Computed values

| crystal | space group | system | theory | remark | result | measured |
|---|---|---|---|---|---|---|
| Au2Pd2Mo(10-10) surface | P-3m1 | 4.8 Å thick film | r2SCAN | - | ⟨d_NN⟩ 2.636 angstrom; slab thickness d between the centres of the outermost atoms 4.728 angstrom; smallest interatomic separation 2.401 angstrom | - |
| scheelite-type yttrium orthovanadate | - | Gd_Y, 1-in-4 replacement | GAM | - | total spin moment per cell 7 μB; maximum local spin moment 6.764 μB | - |
| Al6Ni3Co2Ru | Pmm2 | - | BLYP | - | DOS near E_F (about ±0.4 eV) 0.424 states/eV per atom; spin polarization near the Fermi level 2.59 %; maximum local spin moment 0.491 μB | - |
| NiMgSi3 | C2/m | Co_Ni, 1-in-10 replacement | r2SCAN | - | DOS near E_F (about ±0.4 eV) 0.240 states/eV per atom | - |
| Hf2Nb3C2N3 | C2/m | (100) surface, 9.2 Å film | r2SCAN | - | work function 4.49 eV | - |
| VNi2S4 | Imma | Pt_Ni (4-fold site), 1-in-8 replacement | LDA | - | DOS near E_F (about ±0.4 eV) 0.610 states/eV per atom; spin polarization near the Fermi level 2.33 %; total spin moment per cell 1.087 μB; maximum local spin moment 0.451 μB | - |
| Li5HF4 | R-3m | O_F (site 1 of 2), 1-in-16 replacement | r2SCAN | - | total spin moment per cell 1 μB; maximum local spin moment 0.361 μB | - |
| Fe10Si | - | (100) film, ~10 Å thick, outermost Fe replaced by Ni | PBEsol | - | ⟨d_NN⟩ 2.369 angstrom; geometric thickness (center to center of the outermost atoms) 9.258 angstrom; substituent–host nearest-neighbor distance in the film 2.292 angstrom | - |
| AlKFr2Cl6 | Fm-3m | - | GAM | doubtful | hole effective mass m_h* harmonically averaged over directions 2.650 m_0 | - |
| SnMgNa2Se4(100) surface | I-4 | 6.9 Å thick film | PBEsol | - | ionization potential 5.75 eV | - |
| platinum(II) sulfide | P42/m | Ir_Pt (site 1 of 3), 1-in-16 replacement | HSE06 | - | calculated widest gap in the density of states around E_F 1.139 eV; calculated ε(lowest unoccupied) − ε(highest occupied) 1.139 eV; total spin moment per cell 1 μB; maximum local spin moment 0.674 μB | undoped PtS (tetragonal, B17, P42/mmc): optical gap 0.8 eV (polycrystal) |
| calcium ruthenium trioxide | P6322 | - | r2SCAN | - | E_f -1.99 eV atom⁻¹ | - |
| ilmenite-type magnesium metagermanate | - | - | PBEsol | - | atomic volume 9.8 Å^3/atom | volume 9.67 Å³/atom (diffraction) |
| ordered Ga0.5Al0.5Sb(110) surface | I-42d | 4.3 Å thick film | HSE06 | - | surface energy per unit area 0.47 J/m2 | - |
| SnAg2BaS3Se | P1 | Mn_Ag (site 2 of 2), 1-in-8 replacement | r2SCAN | - | total spin moment per cell 4 μB; maximum local spin moment 4.194 μB | - |
| zinc-blende aluminum nitride | - | Te_Al, 1-in-27 replacement | HSE06 | - | calculated widest gap in the density of states around E_F 1.964 eV; calculated ε(lowest unoccupied) − ε(highest occupied) 0.000 eV | undoped AlN (zincblende, F-43m): band gap 5.34 eV |